DFT results

HfV2Al4 (I4/mmm) | r2SCAN-L | average volume per atom: 15 Å³/atom
In6Te3SeS2 (P1, triclinic) | PBEsol+D3 (remark: doubtful: it includes the strain energy of another functional's geometry) | heat of formation: -0.4 eV per atom
TiSi3O8 (Pmmm) | PET-OMat-S (machine-learned potential) | average volume per atom: 9 Å³/atom
CaSn2O5 (Cmcm, orthorhombic) | hybrid DFT (HSE06) | heat of formation: -2.0 eV per atom
CdZn2O3 (P3m1) | DFT (r2SCAN) (remark: without LO-TO splitting) | highest optical phonon frequency at Γ: 582 1/cm
rutile SnO2 (P42/mnm), +1.2% uniaxial strain along [001] | DFT (r2SCAN) | average transverse strain: -0.415 %
WMoO4 (Cmmm) | DFT (LDA) (remark: doubtful: it includes the strain energy of another functional's geometry) | heat of formation: -2.3 eV per atom
wurtzite beryllium monoxide (P63mc, hexagonal), (10-10)-plane biaxial strain: -1% | DFT (r2SCAN) (remark: without LO-TO splitting) | highest optical phonon frequency at Γ: 907 1/cm; vs experiment: unstrained BeO (bromellite, P63mc): highest zone-centre phonon 1097 cm⁻¹ (Raman)
fcc copper, (110)-plane biaxial strain: +1% | HSE12 | calculated band gap: 0.0 eV; vs experiment: unstrained Cu (Fm-3m): band gap 0 eV (a metal, no gap)
BaNi2P2 (I4/mmm, tetragonal), under an applied pressure of 4.5 GPa | optPBE-vdW (remark: without LO-TO splitting) | highest optical phonon frequency at Γ: 334 1/cm
NaLa2TaO6 (P21/c) | DFT (r2SCAN) | shortest Na nearest-neighbour distance: 2.326 Å | d_max from Na to its first coordination shell: 2.368 Å
Zn2Cd2Se3Te (Pm, monoclinic) | hybrid DFT (HSE06) | calculated Eg (direct): 1.123 eV
hafnium digermanide (Cmcm, orthorhombic), -2% strain applied along the [001] axis | hybrid DFT (HSE06) | calculated band gap: 0.0 eV; vs experiment: unstrained HfGe2 (Cmcm): band gap 0 eV (a metal, no gap)
Cu2FeI4 (I-42m, tetragonal) | HISS | net magnetization: 0.0 μ_B/atom
Ba2Ir2AgRhB4 (C222, orthorhombic) | SCAN+rVV10 | electronic density of states near the Fermi level (within about 0.2 eV): 0.383 states/eV per atom
HfPdCuIn (F-43m) | HSE03 | elastic modulus C44: 79.28 GPa | Hill-averaged Poisson ratio: 0.352
W2Ti4C5Si (P3m1, trigonal) | AM05 (remark: doubtful: it includes the strain energy of another functional's geometry) | heat of formation: -0.2 eV per atom
AgCuHgGeSe4 (I-4, tetragonal), (100)-plane biaxial strain: -0.5% | WC | calculated band gap: 0.0 eV
ZrCoBi (F-43m), +1% uniaxial strain along [110] | DFT (LDA) | calculated Eg (direct): 1.701 eV
Sn2PtS3Se3 (Cm, monoclinic), (001)-plane biaxial strain: +1% | r2SCAN+rVV10 | a-axis lattice constant: 19.31 Å | b-axis lattice constant: 3.740 Å | unit cell dimension c: 5.828 Å | mass per unit volume: 6.043 g/cm³ | mean nearest-neighbour (NN) spacing: 2.529 Å | shortest Sn nearest-neighbour distance: 2.579 Å
In3Ni2 (Immm, orthorhombic) | BEEF-vdW | average volume per atom: 19 Å³/atom; vs experiment: In3Ni2 (P-3m1): volume 17.65 Å³/atom (diffraction)
Mg4Co3PtSb4 (P-43m) | DFT (r2SCAN) | electronic density of states near the Fermi level (within about 0.4 eV): 0.734 states/eV per atom | max. Γ phonon freq. (computed cell): 293.3 1/cm | MgCoSb–MgPtSb mixing energy (F-43m endmembers as reference): -3.258 meV/atom
CsLiTe (Pnma) | DFT (PBEsol) | average volume per atom: 38 Å³/atom
AgLaCu (P4/nmm) | hybrid DFT (HSE06) | average volume per atom: 23 Å³/atom